wurtzite ZnS in P6_3mc, hexagonal / DFT-LDA / shear modulus (Hill average): 32.54 GPa / Young's modulus (Hill average): 87.52 GPa / elastic constant C11: 137.9 GPa / elastic constant C12: 75.85 GPa / elastic constant C13: 62.60 GPa; vs measured: shear modulus 33.3 GPa (single crystal), Young's modulus 87.3 GPa (single crystal), C11 124 GPa (single crystal, ultrasonic), C12 59 GPa (single crystal, ultrasonic), C13 50.9 GPa
Bi1 O2 S3 Sb1 Sr2 in P-1, triclinic, P-1 order with 60% unlike pairs / HSE / volume: 22.8 Å³/atom
double perovskite Ba2YNbO6, +1.6% biaxial strain in the (001) plane / GGA-PBEsol (remark: without LO-TO splitting) / top optical phonon: 785 cm-1; vs measured: unstrained Ba2YNbO6 (Fm-3m): highest zone-centre phonon 806 cm⁻¹ (powder, Raman)
Mg1 S1 in Cmcm, orthorhombic / HSE / mean electron mass: 0.50 m_e
IrSnTe4 in P2/m / OFR2 (remark: doubtful: it includes the strain energy of another functional's geometry) / energy of formation: -0.27 eV/atom
MnNi3Pd in I4mm / GGA-PBEsol / volume: 11.7 Å³/atom
F in I4/m / rev-vdW-DF2 (remark: doubtful: two programs disagree under rev-vdW-DF2) / volume: 16.3 Å³/atom
C32H34N2O2S2 in P-1, triclinic, at 1.5 GPa / r2SCAN+D3(BJ) (remark: doubtful) / mean electron mass: 2.08 m_e
Cu3 O5 Sr2 in Immm, orthorhombic, +1.5% shear strain between [010] and [001] / r²SCAN / density of states within about 0.2 eV of the Fermi level: 0.386 states/eV per atom / energy relative to the unstrained cell: 0.683 meV/atom / shear stress: 1.185 GPa
Au3 Ga1 in Immm, orthorhombic / r²SCAN / reflectance at 589 nm: 70.76 % / refractive index at 589 nm: 2.133 / extinction coefficient at 589 nm: 4.400 / refractive index at 193 nm: 1.534 / extinction coefficient at 193 nm: 1.729
USnS in P4/nmm / HSE (remark: doubtful: the cells may be in different spin or electronic states, so their differences needn't come from the stated change) / lowest optical phonon at the zone centre (negative if imaginary): -30.89 cm⁻¹
A15 Mo3Pt in Pm-3n / r2SCAN+rVV10 / energy of formation: -0.11 eV/atom
Ge14 Pb1 Si1 in P3m1, trigonal, at 2 GPa / optB88-vdW / density of states within about 0.4 eV of the Fermi level: 0.118 states/eV per atom
UV2 in Fd-3m / DFT-LDA / volume: 15.1 Å³/atom
L12 Cu3Al in Pm-3m, cubic / EAM (force field) / longitudinal speed of sound in a polycrystal: 3.952 km/s / transverse speed of sound in a polycrystal: 1.509 km/s / elastic Debye temperature: 215.3 K
Al6 Cu1 Pt1 Rh1 in P4mm, tetragonal / MACE-MPA-0 (machine-learned potential) / elastic constant C44: 46.97 GPa / Poisson's ratio (Hill average): 0.316 / longitudinal speed of sound in a polycrystal: 5.703 km/s / transverse speed of sound in a polycrystal: 2.959 km/s / elastic Debye temperature: 383.5 K
Si2 Sn1 in Fm-3m, cubic / r2SCAN+SOC / density of states within about 0.2 eV of the Fermi level: 0.534 states/eV per atom / mean Fermi velocity: 12.04 10⁵ m/s
Hg1 K1 P1 S4 in I-4, tetragonal / GGA-PBEsol / energy of formation: -0.50 eV/atom
Mn2AlB2 MAB phase, -1.2% biaxial strain in the (001) plane / TASK / density of states within about 0.2 eV of the Fermi level: 0.532 states/eV per atom / spin polarisation near the Fermi level: -47.31 % / largest spin moment on one atom: 2.548 μB; vs measured: unstrained Mn2AlB2 (Cmmm): ordered moment 0.71 μB (for Mn, 1.6 K, neutron powder diffraction)
Al4 As1 Bi5 Ga2 in P3m1, trigonal, -1% biaxial strain in the (11-20) plane / GGA-PBEsol / lattice constant a: 4.389 Å / lattice constant c: 21.34 Å / density: 6.323 g/cm³ / mean distance to the nearest neighbour: 2.656 Å / shortest distance from As to its first shell of neighbours: 2.465 Å / longest distance from As to its first shell of neighbours: 2.624 Å
C1 Cl3 F3 Ge1 in C2/m, monoclinic / rVV10 / calculated band gap: 4.09 eV
As1 Cu3 S4 in I-42m, tetragonal / GGA-PBEsol / density of states within about 0.2 eV of the Fermi level: 0.166 states/eV per atom
BaPbIn4O8 in Pm / vdW-DF3-opt2 (remark: doubtful) / hole mass (harmonic mean over directions): 2.930 m_e
Ac2 Fe1 Na1 Se6 in Fm-3m, cubic / HSE12s / calculated band gap: 0.00 eV
S3 Sb4 Se3, atomically thin sheet / SCAN / hole mass (harmonic mean over directions): 0.341 m_e
1T-SnS2 / DFT-LDA / energy of formation: -0.50 eV/atom; vs measured: formation enthalpy -153.6 kJ/mol, or -0.5307 eV/atom (298 K)
hexagonal PtSn / RPA@r2SCAN (remark: doubtful: it includes the strain energy of another functional's geometry) / energy of formation: -0.63 eV/atom; vs measured: formation enthalpy -117 kJ/mol (give or take 0.022, at 298 K, by direct calorimetry)
AlB2-type CrB2 in P6/mmm, -1% biaxial strain in the (0001) plane / vdW-DF2 / volume: 7.8 Å³/atom; vs measured: unstrained CrB2 (P6/mmm): volume 7.82 Å³/atom (diffraction)
Bi1 Ti1 Zr1 in P4/nmm, tetragonal / PET-OMat-S (machine-learned potential) / lowest optical phonon at the zone centre (negative if imaginary): 54.71 cm⁻¹
BeCdSnO4 in P-421m / HSE / volume: 12.7 Å³/atom
S2 Se2 Sn1 Zr1 in P-4, tetragonal, at 4.5 GPa / HSE06@PBE / calculated smallest direct gap: 1.803 eV
O2 Zn1 in I4_1/amd, tetragonal / PET-OMAD-S (machine-learned potential) / energy relative to the Pa-3 structure: 569.1 meV/atom